First-principles data

At the MACE-MPA-0 (machine-learned potential) level, Y3LuHf8Zr4 [P-6m2] shows a formation energy per atom of 0.1 eV atom⁻¹.
At the WC level, Si-I(311) surface (9.8-Å-thick slab passivated with hydrogen) shows an electron affinity χ of 3.6 eV.
According to DFT (PBE), β-Lu2Si2O7(110) surface (film 5.3 angstroms in thickness) has a surface formation energy of 1.1 J/m^2.
At the PBEsol+D3(BJ)+SOC level, In3GaSb2P2 [Cmm2] (remark: doubtful: so small a gap may close between the k-points) shows a calculated VBM–CBM gap of 0.0 eV.
According to DFT-LDA, a neutral Zr vacancy defect (VZr) in ZrGeO4 [I41/a] (calculated in a cell of 24 atoms) has a calculated energy separation between the highest filled and lowest empty states of 0.000 eV.
At the HSE06 hybrid DFT level, BaAl2Te4(100) surface [I422] (film 8.5 angstroms in thickness) shows an electron affinity χ of 3.1 eV.
At the DFT (PBEsol) level, a substitutional Ag impurity at the Li site (AgLi) in LiNi2Tl [P63/mmc] (1 of 6 replaced) shows a substitution energy of 0.7 eV.
According to DFT (PBE), tetragonal GeO2(001) surface (film 5.8 angstroms in thickness) has an electron affinity χ of 5.8 eV.
At the DFT (PBE) level, FeCo2Ni [P4/mmm] shows a DOS near E_F (about ±0.4 eV) of 0.951 states/eV per atom, a spin polarization P close to the Fermi level of -42.83 % and a largest single-site spin moment (m_max) of 2.631 μB.
According to DFT (PBEsol), a neutral Sn vacancy defect (VSn) in tetragonal rutile SnO2 (biaxially strained by +2% in the (001) plane, cell of 24 atoms) has a calculated largest gap near E_F of 1.054 eV and a calculated energy separation between the highest filled and lowest empty states of 0.000 eV. When undoped SnO2 (P42/mnm) is measured, the band gap is 3.5 eV (approximate).
According to DFT (PBEsol), the (100) surface of Ru2Si [Pnma] (10.5 Å film) has a DOS near E_F (about ±0.2 eV) of 0.856 states/eV per atom.
According to DFT (PBEsol), a substitutional Au impurity at the Pt site (AuPt) in PtPdSi2 [Pmc21] (1 of 8 replaced) has a lattice parameter along the a axis of 3.549 Å, a b of 5.996 Å, a unit-cell edge length c of 5.573 Å, a ⟨d⟩ from the doped site to its 10 NNs of 2.698 Å and a ΔV/V (per-atom volumes) of 0.800 %.
According to DFT (PBE), a neutral Si vacancy defect (VSi) (site 1 of 3) in Lu2Si4TaNbO16 [P-4m2] (calculated in a cell of 24 atoms) has a total spin magnetic moment of the cell of 2 μB.
At the DFT (PBE) level, β-LiAg(110) surface [Pm-3m] (film 4.4 angstroms in thickness) shows a calculated VBM–CBM gap of 0.0 eV.
At the DFT-LDA level, a substitutional Fe impurity at the Mn site (FeMn) in CaMnAsBi [I-4m2] ((001) biaxial strain ε_∥ = +3% (ordered-cell indexing), 1 of 10 sublattice sites) (remark: doubtful: the moment doesn't fit the electron count, so bands are partly filled on this k-mesh) shows a total spin magnetic moment of the cell of 0.539 μB and a largest single-site spin moment (m_max) of 3.546 μB.
At the PBE+D4 level, an atomically thin sheet of Bi2TeSe2 [C2/m] (1-layer) shows a calculated VBM–CBM gap of 0.9 eV. Experimentally, bulk Bi2TeSe2 (alloy, R-3m) has a band gap of 0.25 eV (ARPES at 10-80 K).
At the DFT-LDA level, a substitutional Sc impurity at the La site (ScLa) (site 2 of 2) in C-type La2O3 (1 of 16 replaced) shows a calculated largest gap near E_F of 3.208 eV and a calculated energy separation between the highest filled and lowest empty states of 3.208 eV. Experiment gives La2O3 (C-form, Ia-3) an optical gap of 5.6 eV (film, onset of strong absorption, UV absorption edge).
According to DFT-LDA, InAlO3 [R3c] has an electron effective mass of 0.31 m_0.
According to r2SCAN meta-GGA, O substituting for N in rock-salt TiN [Fm-3m] (3.7% O) has a DOS near E_F (about ±0.4 eV) of 0.410 states/eV per atom.
At the MACE-MPA-0 (machine-learned potential) level, Si5C(100) surface [I-4m2] (3.6-Å-thick slab passivated with hydrogen) shows a surface energy γ relative to the bulk crystal and gas-phase H2 of -0.310 J/m^2.
At the PBE+D3(BJ) level, an atomically thin sheet of InGaSe2 [P3m1] (1-layer) (remark: doubtful) shows an electron affinity χ of 4.4 eV.
At the HSE06 hybrid DFT level, TaNb3O10 [Pm] (remark: doubtful: it includes the strain energy of another functional's geometry) shows an energy of mixing ΔE_mix (reference states: Ta2O5 and Nb2O5, both in space group Pmmn) of 1.293 meV per atom.
According to r2SCAN meta-GGA, a substitutional P impurity at the S site (PS) (next to 2 Ga and 1 In) in InGaS2 [Pmn21] (1 of 16 replaced) (remark: doubtful: it relaxed to a cell whose proportions differ from the given one's by over 8%) has a calculated largest gap near E_F of 2.010 eV and a calculated energy separation between the highest filled and lowest empty states of 0.000 eV.
At the WC level, wurtzite MgTe(10-10) surface (film 8.0 angstroms in thickness) (remark: doubtful: it includes the strain energy of another functional's geometry) shows a surface formation energy of 0.3 J/m^2.
At the SCAN level, beta-NaAlO2 shows a calculated smallest direct gap of 4.357 eV.
According to PBE0+D4, a substitutional C impurity at the N site (CN) in a sheet of BN (1 of 16 replaced) has an E_vac − E_VBM of 6.7 eV.
At the DFT (PBEsol) level, LiAg2Cu2Cl5 [Cm] shows a cell volume per atom of 21 Å^3/atom.
According to DFT (PBE), a neutral Li interstitial in Mg2GeO4 [P-3m1] (28-atom cell, from the pure elements) has a defect formation enthalpy ΔH_f of 0.2 eV.
At the r2SCAN meta-GGA level, NbCoTe2 [P21/c] (remark: doubtful: it includes the strain energy of another functional's geometry) shows a formation energy per atom of -0.3 eV atom⁻¹.
At the PBEsol+D3 level, cubic BP(110) surface (film 6.4 angstroms in thickness) shows an electron affinity χ of 5.2 eV.
According to PBEsol+D3(BJ), La8O4Se7S [P1] has a calculated VBM–CBM gap of 2.0 eV.
According to r2SCAN meta-GGA, Fe2Ni(010) surface [Immm] (film 6.8 angstroms in thickness) has a net magnetization of 2.2 Bohr magnetons per atom.